Simulation summary

At the hybrid DFT (HSE06) level, Ga4 Hg1 P4 Se1 [R3m] (-0.75% isotropic strain within the (0001) plane) shows a length of lattice vector a of 3.886 angstrom, a unit cell dimension c of 49.46 angstrom, a mass density of 5.255 g/cm³, an avg. NN distance rNN of 2.383 angstrom, a minimum first-shell coordination distance d_min of Hg of 2.438 angstrom and a maximum distance from Hg to its first-shell neighbors of 2.660 angstrom.
According to DFT (r2SCAN), Al1 As2 Ga3 Sb2 [P3m1] (under 4 GPa) has a length of lattice vector a of 4.088 angstrom, a unit cell dimension c of 13.52 angstrom, a mass density of 5.343 g/cm³, an avg. NN distance rNN of 2.482 angstrom and an average nearest-neighbor distance at the 4-coordinate Sb site of 2.566 angstrom.
According to DFT (PBEsol), antifluorite sodium selenide has a length of lattice vector a of 6.778 angstrom, a mass density of 2.665 g/cm³, an avg. NN distance rNN of 2.935 angstrom and an average nearest-neighbor distance around Se (CN = 8) of 2.935 angstrom. As measured, Na2Se (Fm-3m) has a = 6.823 Å (antifluorite) and a density of 2.58 g/cm³ (CaF2 type).
According to DFT (r2SCAN), Pd2 Ta1 [Immm] (-0.75% isotropic strain within the (100) plane) has a length of lattice vector a of 2.902 angstrom, a b-axis length of 3.812 angstrom, a unit cell dimension c of 8.381 angstrom, a mass density of 14.11 g/cm³, an avg. NN distance rNN of 2.767 angstrom and a minimum first-shell coordination distance d_min of Ta of 2.767 angstrom. In experiments on Pd2 Ta1 (Immm), a = 2.896, b = 3.79, c = 8.397 Å (diffraction, on the paper's own axes).
According to DFT (r2SCAN), Ag3O [P-31m] has a length of lattice vector a of 5.324 angstrom, a unit cell dimension c of 4.969 angstrom, a mass density of 9.247 g/cm³, an avg. NN distance rNN of 2.302 angstrom and an average nearest-neighbor distance around Ag (CN = 2) of 2.302 angstrom. Experimentally, Ag3O (P-31m) has a = 5.318, c = 4.951 Å.
According to hybrid DFT (HSE06), Hg2 Mg1 S3 [Cc] (under uniaxial strain of +1.2% in the [010] direction) has a length of lattice vector a of 7.096 angstrom, a b-axis length of 12.51 angstrom, a unit cell dimension c of 7.119 angstrom, a mass density of 5.805 g/cm³, an avg. NN distance rNN of 2.492 angstrom and a minimum first-shell coordination distance d_min of Hg of 2.562 angstrom.
At the DFT (r2SCAN) level, Mg1 Nb2 Ni3 [P4/mmm] (+0.8% isotropic strain within the (001) plane) shows a length of lattice vector a of 2.788 angstrom, a unit cell dimension c of 10.81 angstrom, a mass density of 7.635 g/cm³, an avg. NN distance rNN of 2.660 angstrom, a minimum first-shell coordination distance d_min of Ni of 2.641 angstrom and a maximum distance from Ni to its first-shell neighbors of 2.788 angstrom.
According to DFT (r2SCAN), Al4 As4 In1 Sb1 [Imm2] (+1.5% isotropic strain within the (001) plane) has a length of lattice vector a of 4.207 angstrom, a b-axis length of 4.207 angstrom, a unit cell dimension c of 28.86 angstrom, a mass density of 4.188 g/cm³, an avg. NN distance rNN of 2.524 angstrom and a minimum first-shell coordination distance d_min of As of 2.488 angstrom.
At the DFT (r2SCAN) level, Bi1 In2 [P63/mmc] (remark: doubtful: the k-mesh, or the interpolation on it, may be too coarse) shows a length of lattice vector a of 5.475 angstrom and a unit cell dimension c of 6.687 angstrom. Experiment gives it a = 5.496, c = 6.579 Å (C7).
At the DFT (r2SCAN) level, AlBAs2 [P-4m2] (-1% biaxial strain in the (001) plane) shows a length of lattice vector a of 3.623 angstrom, a unit cell dimension c of 5.450 angstrom, a mass density of 4.355 g/cm³, an avg. NN distance rNN of 2.211 angstrom, a minimum first-shell coordination distance d_min of B of 2.150 angstrom and a maximum distance from B to its first-shell neighbors of 2.150 angstrom.
At the rev-vdW-DF2 level, ilmenite-type MgGeO3 [R-3] shows a length of lattice vector a of 4.984 angstrom, a unit cell dimension c of 13.80 angstrom, a mass density of 4.866 g/cm³, an avg. NN distance rNN of 1.910 angstrom and a shortest distance between magnesium and a neighbouring atom of 2.027 angstrom. As measured, it has a = 4.936, c = 13.76 Å (ilmenite, high-pressure form) and a density of 4.97 g/cm³ (ilmenite).
According to DFT (r2SCAN), marcasite-type ruthenium diarsenide (under uniaxial strain of +3% in the [001] direction) has a length of lattice vector a of 5.384 angstrom, a b-axis length of 6.198 angstrom, a unit cell dimension c of 3.091 angstrom, a mass density of 8.078 g/cm³, an avg. NN distance rNN of 2.456 angstrom and a minimum first-shell coordination distance d_min of As of 2.456 angstrom. In the lab, RuAs2 (Pnnm) shows a = 5.41, b = 6.17 Å (on the paper's own axes). In the lab, unstrained RuAs2 (anduoite (marcasite type), Pnnm) shows a density of 8.25 g/cm³.
According to DFT (r2SCAN), aluminum thiophosphate [I-4] (-3% isotropic strain within the (001) plane) has a length of lattice vector a of 5.422 angstrom, a unit cell dimension c of 9.005 angstrom, a mass density of 2.336 g/cm³, an avg. NN distance rNN of 2.084 angstrom, a minimum first-shell coordination distance d_min of P of 2.047 angstrom and a maximum distance from P to its first-shell neighbors of 2.047 angstrom.
At the DFT (r2SCAN) level, trirutile MgBi2O6 shows a length of lattice vector a of 4.843 angstrom, a unit cell dimension c of 9.761 angstrom, a mass density of 7.808 g/cm³, an avg. NN distance rNN of 2.087 angstrom, a minimum first-shell coordination distance d_min of O of 2.079 angstrom and a maximum distance from O to its first-shell neighbors of 2.114 angstrom. Experiment gives MgBi2O6 (P42/mnm) a = 4.826, c = 9.719 Å (trirutile, X-ray diffraction).
At the r2SCAN+D3(BJ) level, 2H-WS2 [P63/mmc] (-1.5% uniaxial strain along [1-100]) shows a length of lattice vector a of 3.136 angstrom, a unit cell dimension c of 12.42 angstrom, a mass density of 7.713 g/cm³, an avg. NN distance rNN of 2.393 angstrom, a minimum first-shell coordination distance d_min of W of 2.393 angstrom and a maximum distance from W to its first-shell neighbors of 2.405 angstrom. Measurements on unstrained WS2 (2H, P63/mmc) find a = 3.16 Å. Measurements on unstrained WS2 (tungstenite, hexagonal, P63/mmc) find a density of 7.5 g/cm³ (283 K).
At the DFT (r2SCAN) level, Hf1 Ru3 Zr2 [P4/mmm] (under uniaxial strain of -3% in the [001] direction) shows a length of lattice vector a of 3.271 angstrom, a unit cell dimension c of 9.460 angstrom, a mass density of 10.90 g/cm³, an avg. NN distance rNN of 2.796 angstrom, a minimum first-shell coordination distance d_min of Hf of 2.790 angstrom and a maximum distance from Hf to its first-shell neighbors of 2.790 angstrom.
According to DFT (r2SCAN), orthorhombic BaSi2 [Pnma] has a length of lattice vector a of 9.049 angstrom, a b-axis length of 6.752 angstrom, a unit cell dimension c of 11.60 angstrom, a mass density of 3.627 g/cm³, an avg. NN distance rNN of 2.732 angstrom and a minimum first-shell coordination distance d_min of Ba of 3.391 angstrom. As measured, it has a = 8.92, b = 6.75, c = 11.57 Å (diffraction, on the paper's own axes) and a density of 3.54 g/cm³ (orthorhombic BaSi2 type).
At the DFT (r2SCAN) level, W3Li2 [I4/mmm] shows a length of lattice vector a of 3.100 angstrom, a mass density of 11.82 g/cm³, an avg. NN distance rNN of 2.696 angstrom and an average nearest-neighbor distance around W (CN = 8) of 2.725 angstrom.
According to DFT (r2SCAN), Ta2Si3C5 [P3m1] (-1.5% uniaxial strain along [0001]) has a length of lattice vector a of 3.195 angstrom, a unit cell dimension c of 13.34 angstrom, a mass density of 7.130 g/cm³, an avg. NN distance rNN of 1.929 angstrom, a minimum first-shell coordination distance d_min of Si of 1.879 angstrom and a maximum distance from Si to its first-shell neighbors of 1.952 angstrom.
At the hybrid DFT (HSE06) level, CsK3Cl4 [Cmmm] (+3% biaxial strain in the (010) plane) shows a length of lattice vector a of 9.547 angstrom, a b-axis length of 12.95 angstrom, a unit cell dimension c of 4.748 angstrom, a mass density of 2.218 g/cm³, an avg. NN distance rNN of 3.209 angstrom and a minimum first-shell coordination distance d_min of Cl of 3.116 angstrom.
According to DFT (PBEsol), Al1 Ca2 Sn3 [P1] has a length of lattice vector a of 4.577 angstrom, a b-axis length of 6.305 angstrom, a unit cell dimension c of 6.391 angstrom, a mass density of 4.932 g/cm³, an avg. NN distance rNN of 2.955 angstrom and an average nearest-neighbor distance around Al (CN = 4) of 2.816 angstrom.
According to DFT (r2SCAN), Al2 Ga1 Ge1 La2 [P-6m2] (+1% isotropic strain within the (0001) plane) has a length of lattice vector a of 4.362 angstrom, a unit cell dimension c of 8.894 angstrom, a mass density of 5.371 g/cm³, an avg. NN distance rNN of 2.799 angstrom, a minimum first-shell coordination distance d_min of Ga of 2.519 angstrom and a maximum distance from Ga to its first-shell neighbors of 2.519 angstrom.
According to DFT (r2SCAN), In1 Sc2 Te2 Y1 [P4mm] (-0.8% isotropic strain within the (001) plane) has a length of lattice vector a of 4.396 angstrom, a unit cell dimension c of 8.167 angstrom, a mass density of 5.776 g/cm³, an avg. NN distance rNN of 3.033 angstrom, a minimum first-shell coordination distance d_min of In of 3.195 angstrom and a maximum distance from In to its first-shell neighbors of 3.963 angstrom.
According to DFT (PBEsol), Ga2 La1 Lu2 [Fmmm] has a length of lattice vector a of 6.361 angstrom, a b-axis length of 6.363 angstrom, a unit cell dimension c of 12.41 angstrom, a mass density of 8.307 g/cm³, an avg. NN distance rNN of 2.834 angstrom and an average nearest-neighbor distance around Lu (CN = 8) of 3.055 angstrom.